With PBEsol, we obtain for the lithium barium niobium oxide Li2BaNb2O7 (I4/mmm, No. 139) (on the lattice of Li2SrNb2O7) a theoretical energy gap of 1.61 eV.
Calculations on the Ti-Pt-Bi compound Ti3Pt4Bi4 (I-42m, No. 121) (-2% biaxial strain in the (100) plane) with GW (G0W0@HSE06) yield a theoretical energy gap of 0.69 eV.
With HSE06, we obtain for Sc4RhCu3 (P4/mmm) a theoretical energy gap of 0.00 eV.
Calculations on Sr6Al2O (Fm-3m) with vdW-DF yield a theoretical energy gap of 0.00 eV.
With DD-RSH-CAM, we obtain for BaLaPSe (R3m, No. 160) a theoretical energy gap of 1.61 eV.
Calculations on HgSSeZn (P3m1, No. 156) (-3% biaxial strain in the (10-10) plane) with GW (G0W0@r2SCAN) yield a theoretical energy gap of 1.17 eV.
Calculations on Ag7Cu3 (C2/m) (at 4 GPa) with HSE06 yield a theoretical energy gap of 0.00 eV.
Calculations on C2H2N6O4 (P2_1/c, No. 14) with DD-RSH-CAM yield a theoretical energy gap of 7.40 eV.
With OFR2, we obtain for the platinum silicide Pt2Si3 (P6_3/mmc, No. 194) (+1% uniaxial strain along [11-20], other dimensions held) a theoretical energy gap of 0.00 eV.
With rVV10, we obtain for AlAsBN (P3m1, No. 156) a theoretical energy gap of 0.00 eV.
Calculations on the titanium palladium oxide TiPd2O6 (P-31m, No. 162) with r2SCAN0 yield a theoretical energy gap of 3.19 eV.
Calculations on Ag2ZnSiS4 (Pc) with GLLB-SC yield a theoretical energy gap of 3.26 eV. As measured, it has an optical gap of 3.28 eV.
Calculations on IrO2 (Pa-3) with optB86b-vdW yield a theoretical energy gap of 0.00 eV. Experimentally, IrO2 (rutile, P42/mnm) has a band gap of 0 eV (metallic, no gap).
Calculations on CdCl6Si (R-3, No. 148) with GW (G0W0@r2SCAN) yield a theoretical energy gap of 4.62 eV.
Calculations on the Al-Ta-W compound AlTa2W8 (C2/m, No. 12) with HISS yield a theoretical energy gap of 0.00 eV.
Calculations on brownmillerite-type dicalcium aluminate (at 8 GPa) with HSE06 yield a theoretical energy gap of 5.53 eV.
Calculations on tellurium disulfide (TeS2) (R-3m, No. 166) with optPBE-vdW yield a theoretical energy gap of 0.38 eV.
With PBEsol+SOC, we obtain for USbTe (P4/nmm) a theoretical energy gap of 0.00 eV. Experiment gives it a band gap of 0 eV (a metal, no gap).
With r²SCAN, we obtain for B2In2PSb3 (P-4m2, No. 115) a theoretical energy gap of 0.00 eV.
With HSE06, we obtain for Mg4IrPdIn2 (P-6m2) a theoretical energy gap of 0.00 eV.
With SOGGA, we obtain for the titanium platinum selenide TiPtSe4 (P2/m, No. 10) (on the lattice of TiPtS4) a theoretical energy gap of 0.00 eV.
With PBEsol, we obtain for GeLaSbZn2 (P4/nmm, No. 129) a theoretical energy gap of 0.00 eV.
Calculations on As3GaIn3N (R3m, No. 160) (at 4 GPa) with PBEsol yield a theoretical energy gap of 0.00 eV.
With PBEsol+DMFT, we obtain for the Fe-Sn compound Fe3Sn2 (R-3m, No. 166) (+2% uniaxial strain along [0001]) a theoretical energy gap of 0.00 eV.
With rev-vdW-DF2, we obtain for MgAu2F12 (P-4m2) (at 1.5 GPa) a theoretical energy gap of 1.22 eV.
Calculations on molybdenum hexafluoride (MoF6) (Pnma, No. 62) with GW (G0W0@r2SCAN) yield a theoretical energy gap of 7.61 eV.
With LDA, we obtain for ZnPb3Se2Te2 (Cmmm) a theoretical energy gap of 0.00 eV.
Calculations on the Sc-Ag-Al compound Sc5Ag4Al (P4/mmm, No. 123) (-0.75% biaxial strain in the (100) plane) with r2SCAN+SOC yield a theoretical energy gap of 0.00 eV.
With PBEsol, we obtain for trirutile Bi2MgO6 (+2% biaxial strain in the (001) plane, other dimensions held) a theoretical energy gap of 0.00 eV. Experimentally, unstrained Bi2MgO6 (trirutile, P42/mnm) has a band gap of 1.61 eV.
Calculations on Sc2CoNiO6 (P21/c) with PBEsol yield a theoretical energy gap of 0.00 eV.
With TASK, we obtain for iodine azide (N3I) (Cmc2_1, No. 36) (at 4 GPa) a theoretical energy gap of 1.90 eV.
With SG4, we obtain for aluminium telluride (Al2Te3) (I4_1md, No. 109) (+1.2% uniaxial strain along [110]) a theoretical energy gap of 1.52 eV. Experimentally, unstrained Al2Te3 (phase not stated) has a band gap of 2.4 eV.